DFT results

Within OFR2, rhombohedral CaRhCl₆ (space group R3̄) is found to have a density of states within about 0.2 eV of the Fermi energy of 0.828 states/eV per atom.

Within r²SCAN, hexagonal BaHgPb (space group P6₃/mmc) is found to have a cell volume per atom of 36 Å³ per atom.

rhombohedral AlCo₃Ag (space group R3m) was studied in GGA-PBEsol, where its density of states within about 0.2 eV of the Fermi energy equals 1.040 states/eV per atom, its spin polarization ratio near the Fermi energy equals -50.41 % and its maximum site-projected spin moment equals 1.679 μ_B.

Ag2SnGeSi2P6 (space group P1) (P1 order with 43% unlike pairs) was studied in PET-MAD-S 1.6 (machine-learned potential), where its E_f equals -0.1 eV per atom.

orthorhombic Mg₂Hg₂ZnSe₅ (space group Imm2) was studied in HSE, where its computed E_g equals 1.6 eV.

Within optB88-vdW, tetragonal Co₄NiAl₅ (space group P4/mmm) (remark: doubtful: it includes the strain energy of another functional's geometry) is found to have an E_f of -0.6 eV per atom.

Within GGA-PBEsol, tetragonal TaRu₃ (space group I4/mmm) (on the lattice of TaAl3) is found to have a stiffness matrix element C13 of 127.3 GPa, a stiffness matrix element C33 of 272.0 GPa, a stiffness matrix element C44 of 117.8 GPa, a ν (Hill average) of 0.286, a v_L (polycrystal) of 5.123 km s⁻¹ and a transverse acoustic velocity v_T in polycrystalline form of 2.807 km s⁻¹.

In experiments on unstrained Mg (P63/mmc), the volume is 23.24 Å³/atom (diffraction). hcp Mg (space group P63/mmc) (+3% biaxial strain in the (0001) plane) was studied in TPSS (remark: doubtful: the k-mesh, or the interpolation on it, may be too coarse), where its cell volume per atom equals 24 Å³ per atom.

Experiment gives unstrained Cd2As3I (C2/c) a volume of 26.35 Å³/atom (diffraction). Within GGA-PBEsol, monoclinic Cd₂As₃I (space group C2/c) (+1% biaxial strain in the (010) plane) is found to have a cell volume per atom of 27 Å³ per atom.

orthorhombic Y₂CoRu₂ (space group Immm) was studied in GGA-PBEsol, where its v_L (polycrystal) equals 4.836 km s⁻¹, its transverse acoustic velocity v_T in polycrystalline form equals 2.254 km s⁻¹ and its Debye temperature (elastic) equals 284.6 K.

rhombohedral BaCoC₂O₆ (space group R3̄m) (no spin) was studied in GGA-PBEsol, where its cell volume per atom equals 11 Å³ per atom.

Within LDA, cubic BeZn₃Se₄ (space group P4̄3m) is found to have an effective mass of electrons of 0.12 mₑ.

Within r²SCAN, orthorhombic WRu₆Si₅ (space group Cmmm) is found to have a density of states within about 0.4 eV of the Fermi energy of 0.645 states/eV per atom, a G_VRH of 91.50 GPa, a polycrystalline Young's modulus (Hill) of 247.1 GPa, a ν (Hill average) of 0.350, a v_L (polycrystal) of 6.312 km s⁻¹ and a transverse acoustic velocity v_T in polycrystalline form of 3.030 km s⁻¹.

Within r2SCAN+D3(BJ), Hf4ZrS6Se4 (space group P3m1) (at 0.5 GPa) (remark: doubtful: the result may have an error that comes from the set-up or the analysis) is found to have an effective mass of electrons of 0.64 mₑ.

Within PET-OMat-S (machine-learned potential), monoclinic MnAu₅ (space group C2/m) is found to have a cell volume per atom of 17 Å³ per atom.

stannite CuMn₂InSe₄ was studied in GGA-PBEsol, where its harmonic mean of the directional hole effective masses equals 2.701 mₑ and its maximum site-projected spin moment equals 4.001 μ_B.

Within HISS, hexagonal HfZrCu₂Ga₂ (space group P6̄m2) (P-6m2 order with 25% unlike pairs) is found to have a density of states within about 0.4 eV of the Fermi energy of 0.341 states/eV per atom.

Within HSE, cubic Ca₈Pt (space group Fm3̄m) (on the lattice of Ca8Co) (remark: doubtful) is found to have a density of states within about 0.2 eV of the Fermi energy of 0.681 states/eV per atom.

monoclinic C₃H₉ClGe (space group P2₁/m) was studied in HSE06+D3, where its computed E_g equals 6.8 eV.

rhombohedral Y₂IrNi₃ (space group R3̄m) was studied in r²SCAN, where its cell volume per atom equals 16 Å³ per atom.

Within SG4, orthorhombic TiSi (space group Cmmm) (+0.5% uniaxial strain along [001]) is found to have a min. optical phonon freq. at Γ (imag. as negative) of 155.1 cm^-1.

orthorhombic Ba₂Lu₂S₅ (space group Ima2) was studied in PET-OMAD-S (machine-learned potential), where its cell volume per atom equals 28 Å³ per atom.

Experimentally, TiO2 (P42/mnm) has an exciton binding of 0.004 eV (by wavelength-modulated optical absorption, on a single crystal). Experimentally, unstrained TiO2 (anatase, I41/amd) has a refractive index of 2.55 (powder). Within G0W0+BSE, ramsdellite-type TiO₂ (+2% biaxial strain in the (100) plane) is found to have an E_b (lowest direct exciton) of 0.546 eV, a photon energy of the first optically allowed exciton resonance of 3.553 eV and a refractive index at 589 nm including excitonic effects of 2.498.

rhombohedral Ge₄SO₇ (space group R3) was studied in HSE, where its computed E_g equals 1.3 eV.